When tetragonal InCdLa6C2 (P4/mmm, no. 123) (+2.4% biaxial strain in the (110) plane) is calculated with PBEsol, the ε⊥ (normal to the (110) plane) is -1.814 %.

When monoclinic InSc4N5 (C2/m, no. 12) (-1.6% uniaxial strain along [001]) is calculated with LDA, the calculated energy gap is 0.59 eV.

When tiemannite (HgSe) (+2.4% biaxial strain in the (111) plane, other dimensions held) is calculated with LDA (remark: without LO-TO splitting), the top zone-centre optical mode is 125 cm⁻¹. In the lab, unstrained HgSe (F-43m) shows a highest zone-centre phonon of 133 cm⁻¹ (90 K, Raman scattering).

When a two-dimensional structure of SnHfSiGeTe8 is calculated with PBEsol, the VBM depth below vacuum is 4.57 eV.

When NbW (P21/m) (at 12 GPa) is calculated with PBE, the average DOS within approximately ±0.2 eV of the Fermi level is 0.611 states/eV per atom and the enthalpy with the Cmmm phase taken as zero is -0.160 meV/atom.

When CoPd (Pmm2) (spins ferromagnetic) is calculated with PBE, the calculated energy gap is 0.00 eV. Experimentally, Pd0.5Co0.5 (alloy) has a band gap of 0 eV (metallic, no gap).

We ran AM05 on rhombohedral Hf4C3N (R-3m, no. 166) (+1% biaxial strain in the (0001) plane, other dimensions held) and found that its average DOS within approximately ±0.2 eV of the Fermi level is 0.148 states/eV per atom.

When trigonal ZnHgMgTe3 (P3m1, no. 156) (-4.5% biaxial strain in the (0001) plane) is calculated with PBE0@PBE, the calculated energy gap is 1.68 eV.